{"formula": "Al4CO4", "sg": "I-4", "measured": "Al4CO4 (Cmc21): volume = 12.46 Å³/atom (diffraction)", "xc": "HISS", "volume [Å³/atom]": 11.6}
{"formula": "Lu2SeSi", "sg": "R-3m", "xc": "r²SCAN", "volume [Å³/atom]": 23.0}
{"formula": "L21 Au2CeIn", "measured": "volume = 22.28 Å³/atom (diffraction)", "xc": "r²SCAN", "volume [Å³/atom]": 22.6}
{"formula": "SSe3Sr4", "sg": "P4/mmm", "xc": "r²SCAN", "volume [Å³/atom]": 30.1}
{"formula": "zirconium platinum antimonide ZrPt5Sb", "sg": "P4/mmm", "xc": "rev-vdW-DF2", "volume [Å³/atom]": 18.2}
{"formula": "potassium lithium magnesium selenide KLiMgSe2", "sg": "I-4m2", "xc": "PET-OMAD-S (machine-learned potential)", "volume [Å³/atom]": 24.5}
{"formula": "lanthanum nickel telluride La2NiTe", "sg": "R-3m", "xc": "PBEsol", "volume [Å³/atom]": 28.4}
{"formula": "silver copper chloride Ag3CuCl4", "sg": "I-42m", "xc": "r²SCAN", "volume [Å³/atom]": 24.6}